crystal  symmetry  case  method  remark  result  experimental value
CGeSi3  R3m  -  r2SCAN+rVV10  -  E_f 0.35 eV per atom  -
BeSSe4Zn4  R3m  -  r2SCAN+rVV10  -  E_f -0.86 eV per atom  -
ScTaC2  R-3m  -  r²SCAN  -  volumetric mass density 8.871 g cm⁻³; average nearest-neighbor distance 2.246 angstrom; lattice parameter a 3.193 angstrom; cell parameter along the c axis 15.90 angstrom; average distance from the Sc site to its 6 nearest neighbors 2.321 angstrom  -
S2Se2SnTi  P-3m1  pressure: 6 GPa  rVV10  -  calculated band-gap energy 0.00 eV  -
AuTa4  Fmmm  -  r²SCAN  -  calculated band-gap energy 0.00 eV  -
Ca2CdTe5Zn2  I-4m2  -  HSE06  without LO-TO splitting  maximum zone-center phonon frequency (no LO-TO splitting) 243 cm⁻¹  -
lutetium oxide  R-3  -  r²SCAN  -  calculated band-gap energy 4.28 eV  Lu2O3 (Ia-3): band gap = 5.79 eV (optical spectra)
cassiterite (tin dioxide)  -  -  DD-r2SCANH  -  calculated band-gap energy 3.71 eV  band gap = 3.5 eV (n-type electrode)